cubic mercuric fluoride(110) surface, d_slab = 21.5 Å | HSE06 | mean distance to the closest neighbouring atom 2.386 angstrom | film thickness measured between the outermost atomic centers 19.72 angstrom | shortest nearest-neighbor distance 2.344 angstrom
LiLuS2 [I41/amd] | HSE06 | effective mass of electrons 0.35 m_0
Cs2ZnF5 [P4/mmm] | HISS (remark: doubtful: the average over energy may be far from the value at the Fermi level itself, and can even change the other way) | density of electronic states g(E) within roughly 0.4 eV on either side of the Fermi level 0.379 states/eV per atom
RbAu2AsS4(100) surface [I222, No. 23], d_slab = 9.3 Å | HISS (remark: doubtful: it includes the strain energy of another functional's geometry) | surface formation energy 0.26 J/m2
Hf2Ni3CuAl2 [P3m1, No. 156], substitutional iron on the nickel site (next to 3 Al, 1 Cu, 4 Hf and 3 Ni), Fe doping level: 8.33% | vdW-DF2 | density of electronic states g(E) within roughly 0.4 eV on either side of the Fermi level 0.622 states/eV per atom
Sc3BiTe2, (001) slab, film thickness ~12 Å, plane indexed on the ordered lattice, Se replacing the outermost Te atoms | PBEsol | vacuum work function 3.09 eV
NaMoF6(001) surface [Fm-3m, No. 225], d_slab = 8.3 Å | SCAN+rVV10 | maximum local spin moment 0.842 μ_B
ScHfIr2(100) surface [I4/mmm, No. 139], d_slab = 8.8 Å | PBEsol | vacuum work function 4.27 eV
Cd3HgS3Se [Amm2, No. 38], substitutional tellurium on the selenium site, 1 of 4 replaced | r2SCAN | length of lattice vector a 4.233 angstrom | cell parameter along the b axis 8.461 angstrom | c-axis length 11.94 angstrom | doped-site bond distance d_avg, averaged over the 4 nearest neighbours 2.771 angstrom | volumetric strain based on volume per atom 1.339 %
Ta3Ru4Al(110) surface [P4/mmm, No. 123], d_slab = 6.5 Å | r²SCAN+SOC (remark: doubtful: it includes the strain energy of another functional's geometry) | surface formation energy 2.51 J/m2
chalcopyrite copper gallium telluride [I-42d, No. 122], substitutional tin on the gallium site, 25% Sn-doped, under +2% (001) epitaxial strain | PBEsol | length of lattice vector a 6.104 angstrom | c-axis length 12.05 angstrom | doped-site bond distance d_avg, averaged over the 4 nearest neighbours 2.901 angstrom | volumetric strain based on volume per atom 3.116 %
InGeGaTe3 [P3m1, No. 156], neutral tellurium-site vacancy (next to 3 Ga and 3 Ge), supercell size: 24 atoms, reference: pure elements | PBEsol | ΔEf 1.72 eV
ScAg2Sb [P4/mmm, No. 123], neutral antimony antisite on the scandium site, 32 atoms/cell | r2SCAN | average displacement of first-nearest-neighbor atoms away from the defect site 0.055 angstrom | maximum host-atom displacement 0.063 angstrom
HfTi4W [Cmmm, No. 65] | PET-MAD-S 1.6 (machine-learned potential) | formation enthalpy 0.05 eV per atom
Hf4Sb2AsP(11-20) surface [P-3m1, No. 164], d_slab = 5.7 Å | r2SCAN | mean distance to the closest neighbouring atom 2.586 angstrom | film thickness measured between the outermost atomic centers 4.505 angstrom | shortest nearest-neighbor distance 2.431 angstrom
Mn3Fe4 [I4/mmm], (001) surface, 9.8 Å film | r²SCAN+rVV10 (remark: doubtful: it includes the strain energy of another functional's geometry) | surface formation energy 1.26 J/m2
Pd3Se8 [R-3, No. 148], neutral oxygen at an interstitial site, supercell size: 44 atoms, reference: pure elements | SevenNet-0 (machine-learned potential) | ΔEf -0.25 eV
Pd8InSn2(001) surface [Immm, No. 71], d_slab = 18.2 Å | HSEsol (remark: doubtful) | density of electronic states g(E) within roughly 0.2 eV on either side of the Fermi level 0.259 states/eV per atom
Sc2Mn2Ga2C(100) surface [C2/m, No. 12], d_slab = 8.7 Å | r²SCAN+rVV10 | density of electronic states g(E) within roughly 0.2 eV on either side of the Fermi level 0.543 states/eV per atom | DOS spin polarization near EF 9.61 % | maximum local spin moment 3.656 μ_B
NbW3S3Se5 [Cm, No. 8] | r²SCAN+D3(BJ) | length of lattice vector a 26.12 angstrom | cell parameter along the b axis 3.286 angstrom | c-axis length 5.694 angstrom
Ru5RhPt2 [P3m1, No. 156] | HSE06 | computed bandgap energy 0.00 eV
Sn3Ge5 [Fmm2, No. 42] | r²SCAN+SOC | density of electronic states g(E) within roughly 0.4 eV on either side of the Fermi level 0.061 states/eV per atom
In4Se3S [Pm, No. 6], isolated sheet, 2L | LDA | computed bandgap energy 0.94 eV
Au3Cu5 [Cmmm] | PBEsol | computed bandgap energy 0.00 eV
double perovskite Cs2NaTbCl6 | HSEsol (remark: doubtful) | computed maximum bandgap in the neighbourhood of the Fermi energy 6.202 eV [lab value: Cs2NaTbCl6 (Fm-3m): optical gap 5.08 eV (nanostructure, UV-vis absorption)]
In2TiF6(010) surface [C2/m, No. 12], d_slab = 15.0 Å | HSE06 | computed minimum vertical band gap 2.304 eV
IrB [P4/nmm], (100) surface, 8.5 Å film | HSE06 (remark: doubtful) | density of electronic states g(E) within roughly 0.2 eV on either side of the Fermi level 0.344 states/eV per atom
TiMn2Sb [Fm-3m] | r2SCAN (remark: doubtful; without LO-TO splitting) | highest optical phonon frequency at Γ 221 cm⁻¹
V3Ru2Fe2 [R-3m, No. 166] | r²SCAN+rVV10 (remark: doubtful) | V/N 12.8 Å³ per atom
Co2AsO4Cl [P21/m], Si substituting for As, 1 in 4 | vdW-DF-cx (remark: doubtful: it includes the strain energy of another functional's geometry) | substitutional energy -4.84 eV
TiIr2Al [I4/mmm, No. 139], substitutional silver on the iridium site, 1 of 16 replaced | optB88-vdW | density of electronic states g(E) within roughly 0.4 eV on either side of the Fermi level 0.373 states/eV per atom
AuSbS2 [P-1, No. 2], neutral sulfur-site vacancy (2-fold site), 32 atoms/cell | HSE12s | computed maximum bandgap in the neighbourhood of the Fermi energy 1.510 eV | computed gap between the highest occupied and lowest unoccupied levels 1.510 eV